Fe3At8 in C2/m was studied in DFT-r2SCAN, where its antiferromagnetic transition temperature equals 185 K, its mean-field transition temperature T_MF equals 315 K, its Curie-Weiss temperature θ_CW equals -162 K, its energy span of the magnon dispersion equals 55 meV, its highest magnon speed equals 20 km s⁻¹ and its min. magnon speed equals 7.4 km s⁻¹.
Within DFT-r2SCAN, AlRhCoY2 in Imm2 (remark: The state that began with all its spins parallel has lost its moments, and lies 25 meV per spin above this order in r2SCAN, which is far less than parallel spins do in the model. So its spins don't follow the model, and none of these values can be relied on) is found to have an antiferromagnetic transition temperature of 176 K, a mean-field transition temperature T_MF of 324 K, an energy span of the magnon dispersion of 204 meV and a highest magnon speed of 110 km s⁻¹.
MgGdRbSe3 in Cmcm was studied in r2SCAN+rVV10, where its antiferromagnetic transition temperature equals 3.6 K.
Within DFT-r2SCAN, NiV in Pmma (remark: The state that began with all its spins parallel has moments of quite other sizes, and lies 51 meV per spin above this order in r2SCAN, which is far less than in the model. So its spins don't follow the model, and none of these values can be relied on) is found to have an antiferromagnetic transition temperature of 243 K, a mean-field transition temperature T_MF of 500 K and an energy span of the magnon dispersion of 345 meV.
Within DFT-r2SCAN, Ta2CrMg2O8 in P-1 is found to have an antiferromagnetic transition temperature of 12 K, a mean-field transition temperature T_MF of 143 K, a Curie-Weiss temperature θ_CW of -149 K, an energy span of the magnon dispersion of 15 meV, a highest magnon speed of 5.9 km s⁻¹ and a min. magnon speed of 0.10 km s⁻¹.
Na6FeBr6Cl2 in Fm-3m was studied in r2SCAN+U+rVV10, where its antiferromagnetic transition temperature equals 0.80 K, its mean-field transition temperature T_MF equals 1.9 K and its energy span of the magnon dispersion equals 0.44 meV.
ZnAuTi2 in Pmmm was studied in DFT-r2SCAN, where its antiferromagnetic transition temperature equals 212 K and its highest magnon speed equals 15 km s⁻¹.
Within DFT-r2SCAN, ZnNi2CoSc4 in R-3m is found to have an antiferromagnetic transition temperature of 271 K, a mean-field transition temperature T_MF of 312 K, a Curie-Weiss temperature θ_CW of 84 K, an energy span of the magnon dispersion of 214 meV and a highest magnon speed of 62 km s⁻¹.
VFeKS3 in P2_1/m was studied in DFT-r2SCAN, where its antiferromagnetic transition temperature equals 175 K, its mean-field transition temperature T_MF equals 1180 K, its energy span of the magnon dispersion equals 349 meV and its highest magnon speed equals 52 km s⁻¹.
RuMgSc4 in P4/mmm was studied in DFT-r2SCAN, where its antiferromagnetic transition temperature equals 216 K and its Curie-Weiss temperature θ_CW equals 240 K.
CuCo2Hf2 in Immm was studied in DFT-r2SCAN, where its antiferromagnetic transition temperature equals 145 K, its energy span of the magnon dispersion equals 449 meV and its highest magnon speed equals 21 km s⁻¹.
Within DFT-r2SCAN, Rh2VTa in P4/mmm is found to have an antiferromagnetic transition temperature of 352 K and a highest magnon speed of 82 km s⁻¹.
AgPdV3 in I4mm was studied in DFT-r2SCAN (remark: The state that began with all its spins parallel has lost its moments, and lies 53 meV per spin above this order in r2SCAN, which is far less than parallel spins do in the model. So its spins don't follow the model, and none of these values can be relied on), where its antiferromagnetic transition temperature equals 577 K, its mean-field transition temperature T_MF equals 952 K, its Curie-Weiss temperature θ_CW equals -324 K, its energy span of the magnon dispersion equals 492 meV and its highest magnon speed equals 99 km s⁻¹.
low-temperature 4H-MnSrO3 was studied in DFT-r2SCAN, where its antiferromagnetic transition temperature equals 193 K, its mean-field transition temperature T_MF equals 321 K, its energy span of the magnon dispersion equals 57 meV and its highest magnon speed equals 17 km s⁻¹. Experiment gives MnSrO3 (C2221) a Néel temperature of 280 K (roughly, by magnetic susceptibility, on a polycrystal).
Within DFT-r2SCAN, FeNa3S3 in P2_1/c is found to have an antiferromagnetic transition temperature of 29 K and a min. magnon speed of 3.7 km s⁻¹.
Within DFT-r2SCAN, PtPdTi2 in P4/mmm is found to have an antiferromagnetic transition temperature of 132 K, a Curie-Weiss temperature θ_CW of 234 K and a highest magnon speed of 9.1 km s⁻¹.
Within DFT-r2SCAN, VNi2Se4 in P-42m is found to have an antiferromagnetic transition temperature of 238 K.
Ti6Mn2Sr7BaO24 in Amm2 was studied in DFT-r2SCAN, where its antiferromagnetic transition temperature equals 33 K, its mean-field transition temperature T_MF equals 127 K, its Curie-Weiss temperature θ_CW equals -142 K, its energy span of the magnon dispersion equals 21 meV and its min. magnon speed equals 3.8 km s⁻¹.
Within DFT-r2SCAN, V2PdPt9 in P4/mmm is found to have an antiferromagnetic transition temperature of 252 K, a mean-field transition temperature T_MF of 336 K, an energy span of the magnon dispersion of 352 meV and a highest magnon speed of 35 km s⁻¹.
TiMn3MgO8 in P1 was studied in DFT-r2SCAN, where its antiferromagnetic transition temperature equals 85 K, its mean-field transition temperature T_MF equals 241 K, its Curie-Weiss temperature θ_CW equals -142 K, its energy span of the magnon dispersion equals 46 meV, its highest magnon speed equals 3.8 km s⁻¹ and its min. magnon speed equals 0.64 km s⁻¹.
ScMnN2 in C2/m was studied in DFT-r2SCAN, where its antiferromagnetic transition temperature equals 237 K, its mean-field transition temperature T_MF equals 405 K and its energy span of the magnon dispersion equals 60 meV.
Within DFT-r2SCAN, Cr2YS4 in Imma is found to have an antiferromagnetic transition temperature of 47 K and a mean-field transition temperature T_MF of 106 K.
AuMn2Hf3 in P4/mmm was studied in DFT-r2SCAN, where its antiferromagnetic transition temperature equals 1040 K, its mean-field transition temperature T_MF equals 1420 K, its Curie-Weiss temperature θ_CW equals 1310 K and its energy span of the magnon dispersion equals 549 meV.
YSc2Zr2 in P4/mbm was studied in DFT-r2SCAN, where its antiferromagnetic transition temperature equals 84 K, its mean-field transition temperature T_MF equals 99 K, its Curie-Weiss temperature θ_CW equals 67 K and its energy span of the magnon dispersion equals 133 meV.